Computed values

HSE06 gives Mn3O2F6 in P-1 a theoretical band gap of 1.26 eV.
r2SCAN+rVV10 predicts that Sm₂(Se₂O₅)₂(SeO₃) in P2₁/c, No. 14 (remark: 4f levels left out) has a theoretical band gap of 4.11 eV.
HSE06 predicts that the calcium cobalt copper phosphide Ca₃Co₂Cu₂P₄ in P3̄m1, No. 164 has a theoretical band gap of 0.00 eV.
HSE06 gives intermetallic MgNbRuGa in F4̄3m, No. 216 a theoretical band gap of 1.01 eV.
r2SCAN+rVV10 predicts that RbAuPo₂ in P4/mbm, No. 127 has a theoretical band gap of 0.62 eV.
HSE06 gives C15H10O3 in Cc a theoretical band gap of 2.96 eV.
HSE06 gives KBOF₂ in P2₁/c, No. 14 a theoretical band gap of 8.11 eV.
HSE06 gives the zinc manganese chloride ZnMn₂Cl₆ in C2/c, No. 15 a theoretical band gap of 4.93 eV.
r2SCAN+rVV10 gives the rubidium plutonium tin selenide RbPuSnSe₃ in P2₁/m, No. 11 a theoretical band gap of 0.57 eV.
HSE06 gives the calcium bismuth oxide Ca₄Bi₆O₁₃ in Amm2, No. 38 a theoretical band gap of 2.90 eV. Measurements on it find a band gap of 2.82 eV (powder, diffuse reflectance).
HSE06 predicts that CaMgSiO₄ olivine has a theoretical band gap of 6.53 eV.
r2SCAN+U+rVV10 gives C5H18N2O21Se6V3 in P1 a theoretical band gap of 2.30 eV.